First-principles data

## ordered Mg0.6Zn0.4Se (#119)
TM results
remark: doubtful: the cell may not be fully relaxed
computed band gap: 2.24 eV

## LiNaO2Zn (#156)
HSE results
computed band gap: 3.45 eV

## Al3AsInNP2 (#6)
HSE results
remark: doubtful: it includes the strain energy of another functional's geometry
E_mix (ref. Al4NP2As and In4NP2As, both Pm): 31.27 meV per atom

## hcp ruthenium (#194), +2% strain applied along the [1-100] axis
rev-vdW-DF2 results
volume per atom: 13.9 Å³/atom
experiment: unstrained Ru (P63/mmc): volume 13.57 Å³/atom (diffraction)

## AgAsSe (Pnma)
PET-OMAD-S (machine-learned potential) results
volume per atom: 25.0 Å³/atom

## Cu5Sn (#155)
r²SCAN results
volume per atom: 13.1 Å³/atom

## ordered Mg0.5Cd0.5S0.5Se0.5 (#25), +0.8% biaxial strain parallel to (010)
GGA-PBEsol results
volume per atom: 25.5 Å³/atom

## As2Ga2InN (#8)
PET-OMat-S (machine-learned potential) results
θD from the mean sound velocity: 313.9 K

## germanium monosulfide (GeS) (#156), +2% (0001) biaxial strain, out-of-plane dimension fixed
r2SCAN+rVV10 results
E_strain: 5.979 meV per atom
average in-plane normal stress (+ tensile, − compressive): 2.067 GPa

## Cu3Ge2Ni4 (#164)
MACE-MPA-0 (machine-learned potential) results
Voigt–Reuss–Hill shear modulus: 31.34 GPa
Hill Young's modulus EH: 88.33 GPa
second-order elastic constant C11: 258.6 GPa
second-order elastic constant C12: 140.7 GPa
second-order elastic constant C13: 102.3 GPa
second-order elastic constant C33: 254.0 GPa

## lanthanum copper oxysulfide (LaCuOS) (#129)
PET-OMAD-S (machine-learned potential) results
volume per atom: 16.3 Å³/atom
experiment: volume 17.00 Å³/atom (diffraction)

## sodium ozonide (NaO3) (#4), pressure: 10 GPa
mBEEF results
remark: doubtful: the cells may differ in a second way, such as a distortion that only some of them made, so their differences needn't come from the stated change
near-Fermi-level density of states (DOS, window half-width ≈ 0.2 eV): 0.549 states/eV per atom

## AgBiBr6Fr2 (#225)
GAM results
remark: doubtful: it includes the strain energy of another functional's geometry
ΔHf: -1.20 eV per atom

## CuGaHg2S4 (#121)
r²SCAN results
ΔHf: -0.46 eV per atom

## Ag2CdS4Sn (#6)
LDA results
volume per atom: 23.2 Å³/atom

## Cl2F4InTl (#12)
GGA-PBEsol results
volume per atom: 18.3 Å³/atom

## AuBa2CuO4 (#123), -2% biaxial strain parallel to (100)
GGA-PBEsol results
magnetic moment: 0.05 μ_B/atom

## Cd3Zn2S4Se (R3m)
BEEF-vdW results
ΔHf: -0.71 eV per atom

## Ca2LiPSe (#123), -1.5% biaxial strain parallel to (001)
r²SCAN results
lattice parameter a: 5.333 angstrom
cell parameter along the c axis: 4.474 angstrom
mass per unit volume: 2.572 g/cc
mean NN distance: 2.657 angstrom
distance from calcium to the closest atom in its first coordination shell: 2.666 angstrom
largest Ca–ligand distance in the first coordination shell: 2.666 angstrom

## strontium orthosilicate (Sr2SiO4) (#139)
RS-DDH results
computed lowest direct band-gap energy E_dir: 7.080 eV

## BeMg3S4 (#121)
r²SCAN results
ΔHf: -1.52 eV per atom

## AlNaS2 (#5), at the lattice parameters of NaAlSe2
GGA-PBEsol results
computed lowest direct band-gap energy E_dir: 3.163 eV

## AlCo2Si (#123)
LDA (VWN) results
remark: doubtful: it includes the strain energy of another functional's geometry
E_mix (ref. CoSi and CoAl, both Pm-3m): -51.31 meV per atom

## K3SbS3 (R3m)
GGA-PBEsol results
volume per atom: 29.5 Å³/atom

## NbV4Zr (#216), -0.5% strain applied along the [111] axis
r²SCAN results
lowest optical phonon frequency at Γ (imaginary shown as negative): 154.1 1/cm

## AsBaSb (#38)
r²SCAN results
volume per atom: 32.8 Å³/atom

## Ba3O2S7Sc2Zr (#12)
MS-PBEl results
remark: doubtful: it includes the strain energy of another functional's geometry
ΔHf: -2.08 eV per atom

## FGaO (#160), pressure: 6 GPa
LDA results
volume per atom: 10.0 Å³/atom

## AlFeO4 (#14)
r²SCAN results
remark: not the ground state
Voigt–Reuss–Hill shear modulus: 129.7 GPa
Hill Young's modulus EH: 327.3 GPa
highest spin magnetic moment among all atomic sites: 2.220 μB
VRH Poisson's ratio: 0.262
longitudinal sound speed in the polycrystalline material: 9.398 km s⁻¹
vt (polycrystal): 5.335 km s⁻¹

## ordered Ga0.8Al0.2Sb0.2As0.8 (#160)
r²SCAN results
lowest optical phonon frequency at Γ (imaginary shown as negative): 40.85 1/cm

## BaCu2P2 (#139)
GGA-PBEsol results
near-Fermi-level density of states (DOS, window half-width ≈ 0.2 eV): 0.487 states/eV per atom
Voigt–Reuss–Hill shear modulus: 40.38 GPa
Hill Young's modulus EH: 102.8 GPa
second-order elastic constant C11: 160.3 GPa
second-order elastic constant C12: 27.71 GPa
second-order elastic constant C13: 60.41 GPa

## AuCa2Pd (#225), -0.5% biaxial strain parallel to (110)
SOGGA results
volume per atom: 21.6 Å³/atom